First-principles data

| formula | symmetry | case | theory | result | observed |
|---|---|---|---|---|---|
| rhombohedral RuPtIn₂Sn₂ | R3̄m | - | r²SCAN | maximum zone-center phonon frequency without the nonanalytic correction 178 cm^-1 | - |
| trigonal Cs₂Li₃MgAs₂ | P3m1 | - | r²SCAN | maximum zone-center phonon frequency without the nonanalytic correction 408 cm^-1; lowest optical phonon frequency 23 cm^-1; vibrational frequency of cesium moving in phase with its own copies 39 cm^-1 | - |
| trigonal KAl(SeO₄)₂ | P3̄ | - | r²SCAN | maximum zone-center phonon frequency without the nonanalytic correction 981 cm^-1; Raman efficiency of the most intense line between 120 and 400 cm⁻¹ 60.4 10⁻⁹ per cm and steradian; combined scattering efficiency of all Raman peaks from 120 to 400 cm⁻¹ (longitudinal optical phonons omitted) 139.5 10⁻⁹ per cm and steradian; area of the dominant Raman band in the 120–400 cm⁻¹ window normalised to the whole-spectrum area 11 % | - |
| scheelite-type sodium lanthanum tungstate | I4̄ | - | r²SCAN | maximum zone-center phonon frequency without the nonanalytic correction 933 cm^-1; frequency of the most intense Raman mode in the 120–400 cm⁻¹ range 328 cm^-1; Raman efficiency of the most intense line between 120 and 400 cm⁻¹ 132.6 10⁻⁹ per cm and steradian; combined scattering efficiency of all Raman peaks from 120 to 400 cm⁻¹ (longitudinal optical phonons omitted) 397.2 10⁻⁹ per cm and steradian; area of the dominant Raman band in the 120–400 cm⁻¹ window normalised to the whole-spectrum area 14 % | NaLaW2O8 (alloy, I41/a): highest zone-centre phonon = 923 cm⁻¹ (300 K, polarized Raman scattering) |
| cubic CaGdFeH₆ | F4̄3m | - | r²SCAN | maximum zone-center phonon frequency without the nonanalytic correction 1515 cm^-1; lowest optical phonon frequency 158 cm^-1; vibrational frequency of hydrogen moving in phase with its own copies 1071 cm^-1 | - |
| orthorhombic selenium dioxide | Pna2₁ | - | r2SCAN+rVV10 | maximum zone-center phonon frequency without the nonanalytic correction 987 cm^-1; frequency of the most intense Raman mode in the 700–1400 cm⁻¹ range 926 cm^-1; Raman efficiency of the most intense line between 700 and 1400 cm⁻¹ 915.8 10⁻⁹ per cm and steradian; combined scattering efficiency of all Raman peaks from 700 to 1400 cm⁻¹ (longitudinal optical phonons omitted) 990.3 10⁻⁹ per cm and steradian; area of the dominant Raman band in the 700–1400 cm⁻¹ window normalised to the whole-spectrum area 36 % | - |
| rhombohedral potassium niobate | R3̄ | - | r²SCAN | maximum zone-center phonon frequency without the nonanalytic correction 787 cm^-1; frequency of the most intense Raman mode in the 120–400 cm⁻¹ range 158 cm^-1; Raman efficiency of the most intense line between 120 and 400 cm⁻¹ 92.2 10⁻⁹ per cm and steradian; combined scattering efficiency of all Raman peaks from 120 to 400 cm⁻¹ (longitudinal optical phonons omitted) 251.0 10⁻⁹ per cm and steradian; area of the dominant Raman band in the 120–400 cm⁻¹ window normalised to the whole-spectrum area 12 % | KNbO3 (orthorhombic perovskite, Amm2): highest zone-centre phonon = 601 cm⁻¹ (ceramic, Raman) |
| trigonal barium metaniobate | P3̄1m | window: 700 1400 | rev-vdW-DF2 | maximum zone-center phonon frequency without the nonanalytic correction 727 cm^-1 | - |